Computed values

formula	symmetry	case	functional	remark	result	experiment
Zr2Pt3Se10	C2/m	-	HSEsol+SOC	-	theoretical band gap 0.84 eV	-
CaLa2Zn	Immm	(001) face, t_film = 18.4 Å	PET-OMAD-S (machine-learned potential)	-	surface energy 1.12 J/m2	-
MgCuP	P63mc	(11-20) face, t_film = 9.9 Å	DFT-PBEsol	doubtful: the cells may differ in a second way, such as a distortion that only some of them made, so their differences needn't come from the stated change	theoretical smallest direct gap 0.593 eV	-
AgCu2Al2	P4/mbm	-	HISS	-	density of states within about 0.2 eV of the Fermi level 0.170 states/eV per atom	-
BaZrO3	I4/mcm	Ca substituting for Zr, 1 in 8	DFT-PBEsol	doubtful: the moment doesn't fit the electron count, so bands are partly filled on this k-mesh	net spin moment of the cell 1.627 μB; largest spin moment on one atom 0.188 μB	-
CoNi3Al4	Cmmm	Zn substituting for Al, dopant: Zn, 12.5%	DFT-PBEsol	-	density of states within about 0.4 eV of the Fermi level 0.529 states/eV per atom; spin polarisation near the Fermi level -0.03 %; net spin moment of the cell 0.574 μB; largest spin moment on one atom 0.260 μB	-
Ca4In2Ga2PN3	I4mm	-	MACE-MPA-0 (machine-learned potential)	-	volume 19.3 Å³/atom	-
AgTeO3	P21/m	Br substituting for Te (6-fold site), 1 out of 8	DFT-HSE06	-	substitution energy 6.77 eV	-
ZrTa2Si2	P4/mbm	(100) face, t_film = 10.3 Å	DFT-r2SCAN	-	density of states within about 0.2 eV of the Fermi level 0.652 states/eV per atom	-
Ta4Nb5	P-3m1	(10-10) face, t_film = 12.0 Å	DFT-HSE06	-	theoretical band gap 0.00 eV	-
Zr2TaMoC4	P1	neutral H interstitial, 32-atom cell	MS-B86bl	-	density of states within about 0.4 eV of the Fermi level 0.297 states/eV per atom	-
TlZnCl3	C2/m	(001) face, t_film = 14.6 Å	DFT-PBEsol	-	ionization potential 6.95 eV	-
CrAu2	I4/mmm	neutral Au on the Cr site, 24 atoms per supercell	DFT-PBEsol	-	density of states within about 0.4 eV of the Fermi level 0.641 states/eV per atom; spin polarisation near the Fermi level 12.44 %; net spin moment of the cell 3.794 μB; largest spin moment on one atom 3.352 μB	-
Ti4CrCN4	C2/m	neutral C on the N site (next to 2 Cr and 4 Ti), 30 atoms per supercell	DFT-HSE06	not the ground state	density of states within about 0.4 eV of the Fermi level 0.253 states/eV per atom; spin polarisation near the Fermi level -6.10 %; net spin moment of the cell 6.134 μB; largest spin moment on one atom 2.443 μB	-
BiGaO3	P21/c	(001) face, t_film = 11.3 Å	r2SCAN+rVV10	-	ionization potential 6.02 eV	-
ScHf3Al8	P3m1	neutral Al vacancy (site 2 of 4), 36-atom cell, from the pure elements	DFT-HSE06	doubtful: it includes the strain energy of another functional's geometry	formation energy 2.17 eV	-
Sc3Ru2Co	P4/mmm	(101) face, t_film = 11.9 Å	DFT-PBEsol	-	surface energy 2.30 J/m2	-
Sb2H8IBr	P4mm	-	HSE06+D3	doubtful: the differences between the cells may be largely numerical noise or rounding	shear modulus (Hill average) 7.78 GPa; Young's modulus (Hill average) 20.27 GPa	-
Hf4Ru7Ge6	Im-3m	neutral Ru vacancy defect (12-fold site), relative to the pure elements, supercell of 34 atoms	DFT-PBEsol	-	formation energy 1.79 eV	-
Ni2Mo3O8	P63mc	-	DFT-r2SCAN	-	largest spin moment on one atom 1.666 μB	ordered moment = 1.47 μB (hexagonal, polar honeycomb M2Mo3O8 type, single crystal, for Ni, 2 K, single-crystal neutron diffraction)
hexagonal InGaO3	-	Te substituting for Ga, dopant: Te, 12.5%	DFT-r2SCAN	doubtful: the moment doesn't fit the electron count, so bands are partly filled on this k-mesh	net spin moment of the cell 0.749 μB; largest spin moment on one atom 0.128 μB	-
rock-salt PuSb	-	-	WC	-	density of states within about 0.2 eV of the Fermi level 4.248 states/eV per atom; mean Fermi velocity 0.663 10⁵ m/s; spin polarisation near the Fermi level 97.07 %; largest spin moment on one atom 4.868 μB	ordered moment = 0.75 μB (NaCl type, for Pu, ferromagnetic phase)
Li2HOCl	P4mm	sheet, 5 layers	r2SCAN+rVV10	doubtful	work function 8.87 eV	-
Ta14WMo	P4/mmm	neutral Ta vacancy defect (site 2 of 5), 32 atoms per supercell	DFT (LDA)	-	density of states within about 0.4 eV of the Fermi level 1.153 states/eV per atom	-
chalcopyrite AgAlTe2	-	Sn substituting for Te, 1 out of 16	MACE-MPA-0 (machine-learned potential)	-	substitution energy 1.55 eV	-
TiVGe	Pnma	(001) face, t_film = 4.0 Å	DFT-r2SCAN	-	surface energy 2.45 J/m2	-
M'-GdTaO4	-	(010) face, t_film = 10.9 Å	PBEsol+SOC	-	electron affinity 4.31 eV	-
ZrIrSi	Pnma	(100) face, t_film = 9.8 Å	HISS+SOC	-	work function 4.97 eV	-
ST12 Ge	-	substitutional Bi (site 1 of 2), 1 out of 48	DFT (LDA)	doubtful: it includes the strain energy of another functional's geometry	substitution energy 0.94 eV	-
Pd3Cu7	P-1	Ni substituting for Pd (next to 12 Cu), 1 out of 9	DFT-r2SCAN	-	lattice constant a 3.715 Å; lattice constant b 5.172 Å; lattice constant c 6.887 Å; mean distance from the doped site to its 12 nearest neighbours 2.542 Å; change in volume per atom -1.233 %	-
NbSn3S8	C2/m	two-dimensional crystal, 1 ML	r2SCAN+D3(BJ)	-	density of states within about 0.2 eV of the Fermi level 0.164 states/eV per atom	-
ilmenite-type ZnTiO3	R-3	Se substituting for Zn, 1 out of 8	SCAN	doubtful: it includes the strain energy of another functional's geometry	substitution energy 4.91 eV	-